DFT results

- neptunium silicide (NpSi3) in P4/mmm, No. 123: GAM average volume per atom 15 Å3/atom
- monoclinic benzene (C6H6), at 1.5 GPa: mBEEF effective mass of electrons 1.37 m_0
- cubic perovskite PbSnO3 in Pm-3m: r2SCAN heat of formation -1.6 eV atom⁻¹
- Hf3Mn2Pd intermetallic in P4/mmm, No. 123: PBEsol heat of formation -0.4 eV atom⁻¹
- titanium zirconium carbide (TiZr2C2) in Immm, No. 71, +2% biaxial strain in the (001) plane: r2SCAN average volume per atom 15 Å3/atom
- rutile-type ZrO2: r2SCAN average volume per atom 13 Å3/atom [experiment: ZrO2 (P21/c): volume = 11.88 Å³/atom (diffraction)]
- NbMo3CN3 in P3m1, No. 156, +0.8% biaxial strain in the (0001) plane: r2SCAN average volume per atom 11 Å3/atom
- C4H10F4GeS2 in P21/c, at 3 GPa: r2SCAN+D3(BJ) (remark: doubtful: two programs disagree under rVV10) effective mass of electrons 1.91 m_0
- Pb4MnSe2Te3 in I4mm, No. 107: HSE06 (remark: not the ground state) average volume per atom 31 Å3/atom
- MgSc2Ni intermetallic in P4/mmm, No. 123: MACE-MPA-0 (machine-learned potential) average volume per atom 20 Å3/atom
- gadolinium silver selenide (GdAgSe2) in I41md, No. 109: MACE-MPA-0 (machine-learned potential) average volume per atom 26 Å3/atom
- Cu2SiSe3 in Cc, No. 9, +1.5% biaxial strain in the (010) plane: PBEsol elastic strain energy 3.524 meV per atom, ⟨σ∥⟩ (tension positive) 1.877 GPa
- LuAu2 intermetallic in P6/mmm, No. 191: HSE06 average volume per atom 21 Å3/atom
- tantalum molybdenum selenide (TaMo4Se10) in P1, No. 1, at 1.5 GPa: r2SCAN+D3(BJ) average volume per atom 20 Å3/atom
- Si2HCl5 in P21/c, No. 14, +2.4% uniaxial strain along [001]: rVV10 (remark: doubtful) effective mass of electrons 1.96 m_0
- Fe6PtPd intermetallic in C2/m, No. 12, C2/m order: PBEsol crystal density 10.67 g/cm^3, mean nearest-neighbor separation 2.551 angstrom, lattice constant a 10.38 angstrom, b 7.371 angstrom, cell parameter along the c axis 8.199 angstrom, lattice angle β of the conventional cell 108.5 deg
- BaPd2Ga intermetallic in R-3m, No. 166, -1.5% biaxial strain in the (0001) plane: PBEsol N(E) within ~0.2 eV of EF 0.460 states/eV per atom, ⟨vF⟩ 5.029 10⁵ m/s, elastic strain energy 4.543 meV per atom, ⟨σ∥⟩ (tension positive) -2.042 GPa
- Fe4Co3Ni in I4/mmm: N12 average volume per atom 11 Å3/atom
- Cu6BiSn in P-6m2: GAM average volume per atom 16 Å3/atom
- Co6CdHg2Si3 in Cmmm: EV93 N(E) within ~0.4 eV of EF 0.683 states/eV per atom
- BaSiO3 in P212121, No. 19, -3.6% biaxial strain in the (100) plane, other dimensions held: r2SCAN effective mass of electrons 0.43 m_0
- C26H12F2N2O4 in P21/c, No. 14, at 0.5 GPa: HISS calculated band gap 2.7 eV
- TaNb3B4 in Pm-3m, +0.8% uniaxial strain along [110]: r2SCAN crystal density 8.533 g/cm^3, mean nearest-neighbor separation 2.299 angstrom, minimum first-shell coordination distance d_min of B 2.299 angstrom, first-shell B bond distance (max.) 2.307 angstrom, average transverse strain -0.201 %
- BaTiRuO6 in P-31m: SevenNet-0 (machine-learned potential) heat of formation -2.1 eV atom⁻¹
- niobium nickel germanide (NbNi6Ge6) in P6/mmm, No. 191: MACE-MPA-0 (machine-learned potential) heat of formation -0.3 eV atom⁻¹
- Ag3PSe4 in Pmn21, No. 31: PET-MAD-S 1.6 (machine-learned potential) heat of formation -0.2 eV atom⁻¹
- niobium fluoride (NbF5) in P4/n, No. 85, at 3 GPa: PET-OMAD-S+D3(BJ) (machine-learned potential) average volume per atom 12 Å3/atom [experiment: NbF5 (C2/m) at ambient pressure: volume = 14.72 Å³/atom (diffraction)]
- Ag2Sb2MnSe6 in C2, No. 5, C2 order with 67% unlike pairs: PBEsol+DMFT largest screened d-shell local moment in the paramagnetic phase 4.342 μ_B, maximum instantaneous local moment of a d shell 4.406 μ_B
- nickel lead germanide (Ni5PbGe) in P4/mmm, No. 123, on the lattice of Pt5PbGe: HSEsol N(E) within ~0.2 eV of EF 0.213 states/eV per atom, G_VRH 25.79 GPa, aggregate Young's modulus Y (VRH) 60.21 GPa, elastic stiffness constant C11 69.79 GPa, elastic stiffness constant C12 28.50 GPa, elastic stiffness constant C13 7.96 GPa
- mercury zinc sulfide (Hg2Zn5S7) in I-4m2, No. 119: Stillinger-Weber (force field) incompressibility 76 GPa
- In2Ga2AsSb3 in R-3m, No. 166, -2.25% uniaxial strain along [0001]: r2SCAN lattice constant a 4.107 angstrom, cell parameter along the c axis 40.31 angstrom, crystal density 6.847 g/cm^3, mean nearest-neighbor separation 2.833 angstrom, minimum first-shell coordination distance d_min of In 2.834 angstrom, first-shell In bond distance (max.) 3.087 angstrom
- Pb2SnZr3O9 in P4/mmm: r2SCAN lattice constant a 4.158 angstrom, cell parameter along the c axis 12.47 angstrom, crystal density 7.323 g/cm^3, mean nearest-neighbor separation 2.249 angstrom